With PET-MAD-S 1.6 (machine-learned potential), we obtain for monoclinic HfMgN4Sc2 (space group P2/m, #10) a volume of 11.2 Å³ per atom.
Calculations on monoclinic PtSe3TaTe (space group Cm, #8) (+2% biaxial strain in the (100) plane) with r²SCAN+D3(BJ) yield a volume of 24.0 Å³ per atom.
With GGA-PBEsol, we obtain for rhombohedral CuGa4Ru3 (space group R-3m, #166) a volume of 13.3 Å³ per atom.
With r²SCAN, we obtain for Sn4Ge4SeSTe6 (space group Pm) (+1% biaxial strain in the (001) plane) a volume of 29.2 Å³ per atom.
With r²SCAN+rVV10, we obtain for Co3AgAl4 (space group P3m1) a volume of 13.7 Å³ per atom.
With r²SCAN, we obtain for tetragonal Al2Ni5Pd (space group I4/mmm, #139) a volume of 11.6 Å³ per atom.
Experiment gives C8H4N2 (P21/c) at ambient pressure a volume of 11.77 Å³/atom (293 K, diffraction). With rVV10, we obtain for monoclinic C8H4N2 (space group P21/c, #14) (at 1 GPa) a volume of 10.3 Å³ per atom.
Calculations on monoclinic ordered Sc0.2In0.4Al0.2Ga0.2N (space group Cm, #8) with SOGGA yield a volume of 13.2 Å³ per atom.
When C16H8F6O6S2 (P-1) at ambient pressure is measured, the volume is 11.34 Å³/atom (100 K, diffraction). With PET-OMAD-S+D3(BJ) (machine-learned potential), we obtain for triclinic C16H8F6O6S2 (space group P-1, #2) (at 3 GPa) a volume of 9.5 Å³ per atom.
Calculations on TiMo2SSe5 (space group P3m1) with r²SCAN+rVV10 yield a volume of 20.5 Å³ per atom.
Calculations on HfNb2Ga4 (space group Immm) with SG4 yield a volume of 16.5 Å³ per atom.
Calculations on tetragonal FeNi4Pd3 (space group I4/mmm, #139) with GGA-PBEsol yield a volume of 12.2 Å³ per atom.